{"compound": "almandine (Fe3Al2Si3O12)", "method": "vdW-DF2", "spin moment of Fe [μB]": 3.45}
{"compound": "olivine lithium ferrophosphate", "method": "RPBE", "spin moment of Fe [μB]": 3.35, "measured": "ordered moment = 3.8 μB (olivine, for Fe, neutron diffraction)"}
{"compound": "gamma′-tetrairon mononitride", "space_group": "Pm-3m, cubic", "method": "revTPSS", "spin moment of Fe [μB]": 3.01, "measured": "ordered moment = 2.98 μB (γ' antiperovskite, for Fe, corner site Fe I)"}
{"compound": "β-ferrous sulphate", "method": "revTPSS", "spin moment of Fe [μB]": 3.32, "measured": "FeSO4 (CrVO4 type, Cmcm): ordered moment = 4.1 μB (for Fe)"}
{"compound": "spinel iron thiochromite", "space_group": "Fd-3m, cubic", "method": "HSEsol", "spin moment of Fe [μB]": 3.40, "spin moment of Cr [μB]": 2.76, "measured": "ordered moment = 3.69 μB (for Fe, 4 K, neutron powder diffraction), ordered moment = 2.9 μB (for Cr, at 4.2 K, by neutron diffraction, on a powder)"}
{"compound": "double perovskite Cs2NaFeCl6", "space_group": "Fm-3m", "method": "GGA-PBE", "spin moment of Fe [μB]": 3.87, "measured": "ordered moment = 3.4 μB (for Fe, 1.5 K, neutron powder diffraction)"}
{"compound": "pyrite iron disulphide", "method": "r2SCAN-L", "spin moment of Fe [μB]": 0.00}
{"compound": "orthorhombic iron disilicide", "method": "GGA-PBEsol", "spin moment of Fe [μB]": 0.00}
{"compound": "iron digermanide", "space_group": "I4/mcm, tetragonal", "method": "r2SCAN0", "spin moment of Fe [μB]": 2.88, "measured": "ordered moment = 1.2 μB (tetragonal Al2Cu type, for Fe)"}
{"compound": "L12 FePd3", "method": "GGA-PBE", "spin moment of Fe [μB]": 3.35, "spin moment of Pd [μB]": 0.35, "measured": "ordered moment = 3 μB (for Fe, atomically ordered, neutron diffraction), ordered moment = 0.5 μB (Cu3Au type, for Pd)"}
{"compound": "beta-FeB", "space_group": "Pnma", "method": "r2SCAN+D3", "spin moment of Fe [μB]": 2.15, "measured": "ordered moment = 1.1 μB (for Fe, 4 K, magnetisation)"}
{"compound": "FeTe2O5Br", "space_group": "P21/c", "method": "r2SCAN+D3", "spin moment of Fe [μB]": 3.83, "measured": "ordered moment = 4.02 μB (single crystal, for Fe, amplitude of incommensurate modulated moment, combined 1.8 K and 5 K data, neutron diffraction)"}
{"compound": "Fe-Mn-Ga compound Fe2MnGa", "space_group": "Fm-3m, cubic", "method": "HSEsol", "spin moment of Fe [μB]": 3.05, "spin moment of Mn [μB]": 3.96}
{"compound": "orthoferrite YFO", "method": "RPBE", "spin moment of Fe [μB]": 3.61}
{"compound": "epsilon-iron monosilicide", "space_group": "P2_13, cubic", "method": "BEEF-vdW", "spin moment of Fe [μB]": 0.00}
{"compound": "XA-type Fe2CoSi", "method": "optB88-vdW", "spin moment of Fe [μB]": 2.63, "spin moment of Co [μB]": 1.04}